Task: estimate the LDA result for Ca2P2O7 in C2/m.
Answer: volume 13 Å³ per atom
In the lab, Ca2P2O7 (P41) shows a volume of 12.27 Å³/atom (diffraction).

Task: estimate the r²SCAN result for tetragonal Hf2GaBi3 in P-4m2 ((001) biaxial strain, ε = -1.5%).
Answer: volume 24 Å³ per atom

Q: What does r2SCAN+rVV10 give for rhombohedral Cd3GeI8 in R-3m ((0001) biaxial strain, ε = +0.5%)?
A: The volume is 36 Å³ per atom.

Q: What does r2SCAN+rVV10 give for monoclinic PtTeSe4 in C2/m?
A: The volume is 25 Å³ per atom.

Task: estimate the rev-vdW-DF2 result for orthorhombic HfIrCu in Cmcm ((010) biaxial strain, ε = -2.25%).
Answer: volume 16 Å³ per atom

Task: estimate the HSE06 result for ZnHgTe2 in P3m1.
Answer: volume 32 Å³ per atom

Q: What does PET-OMAD-S (machine-learned potential) give for cristobalite-like boron phosphate (under 8 GPa)?
A: The volume is 9 Å³ per atom.
Experimentally, BPO4 (I-4) at ambient pressure has a volume of 10.38 Å³/atom (diffraction).

Q: What does r2SCAN+D3(BJ)-ATM give for monoclinic ordered Sc3Al0.5Ga0.5Si2 in C2/m?
A: The volume is 18 Å³ per atom.